DFT results

## ScTaP2Cl2 in P2/m
rev-vdW-DF2 results
density of states N(E) averaged over approximately EF ± 0.2 eV: 0.291 states/eV per atom

## PtNiCo2 in P4mm
DFT-PBEsol results
density of states N(E) averaged over approximately EF ± 0.2 eV: 1.165 states/eV per atom
average vF: 2.200 10⁵ m/s
spin polarisation near the Fermi level: -74.98 %
maximum spin magnetic moment on a single atom: 1.844 μB
Drude plasma energy ħω_p averaged over directions: 5.260 eV
ωp (basal plane): 5.053 eV

## TaSiC2 in P3m1, ε_biax = +4.5% in the (0001) plane
DFT (LDA) results
density of states N(E) averaged over approximately EF ± 0.2 eV: 0.503 states/eV per atom
average vF: 3.403 10⁵ m/s

## ordered Pt2Ge0.5Si0.5 in P-6m2, at 6 GPa
DFT (LDA) results
density of states N(E) averaged over approximately EF ± 0.2 eV: 0.470 states/eV per atom

## CuMg in Pm-3m, under +0.75% shear between [001] and [110]
DFT-PBEsol results
density of states N(E) averaged over approximately EF ± 0.2 eV: 0.290 states/eV per atom
average vF: 11.55 10⁵ m/s
energy relative to the unstrained structure: 0.135 meV per atom
stress in shear: 0.476 GPa

## MnCo7 in P4/mmm
DFT (r2SCAN) results
density of states N(E) averaged over approximately EF ± 0.2 eV: 0.668 states/eV per atom
spin polarisation near the Fermi level: -56.51 %
maximum spin magnetic moment on a single atom: 3.204 μB

## MoRuN in I-4m2, at 8 GPa
r2SCAN+rVV10 results
density of states N(E) averaged over approximately EF ± 0.2 eV: 0.773 states/eV per atom

## γ-TiAl
DFT (LDA) results
density of states N(E) averaged over approximately EF ± 0.2 eV: 0.899 states/eV per atom
average vF: 3.735 10⁵ m/s
relative energy vs. the P-6m2 polymorph: -169.9 meV per atom

## Ta2PdS6, ultrathin sheet, in-plane εxx = εyy = +1.6%
DFT-PBE results
density of states N(E) averaged over approximately EF ± 0.2 eV: 0.143 states/eV per atom
energy relative to the unstrained structure: 5.821 meV per atom
mean in-plane stress (σxx + σyy)/2 (negative in compression): 1.782 N/m

## Al2B2N3P in R3m
DFT (LDA) results
density of states N(E) averaged over approximately EF ± 0.2 eV: 0.065 states/eV per atom

## ZrCoH3 in Cmcm, nonmagnetic calculation
DFT-PBE results
density of states N(E) averaged over approximately EF ± 0.2 eV: 0.500 states/eV per atom

## PdCoOTe in R3m
DFT-PBEsol results
density of states N(E) averaged over approximately EF ± 0.2 eV: 0.655 states/eV per atom
average vF: 3.221 10⁵ m/s
spin polarisation near the Fermi level: -22.84 %
maximum spin magnetic moment on a single atom: 1.999 μB

## PbSnSbBi in R3m, same cell size and shape as PbSnAsBi
LAK results
density of states N(E) averaged over approximately EF ± 0.2 eV: 0.447 states/eV per atom
average vF: 6.302 10⁵ m/s

## WNbS2Se2 in P-6m2
DFT-PBE results
density of states N(E) averaged over approximately EF ± 0.2 eV: 0.472 states/eV per atom

## Fe3Ni3AlSb in Amm2
DFT-PBEsol results
density of states N(E) averaged over approximately EF ± 0.2 eV: 0.794 states/eV per atom
spin polarisation near the Fermi level: -30.82 %
maximum spin magnetic moment on a single atom: 1.998 μB

## CuAu-I-type PtMn, ε_biax = -0.5% in the (110) plane
DFT (r2SCAN) results
remark: not the ground state
density of states N(E) averaged over approximately EF ± 0.2 eV: 0.252 states/eV per atom
average vF: 9.449 10⁵ m/s
spin polarisation near the Fermi level: -7.36 %
maximum spin magnetic moment on a single atom: 4.012 μB
experiment: unstrained PtMn (P4/mmm): ordered moment 4.3 μB (powder, for Mn, 295 K, neutron diffraction)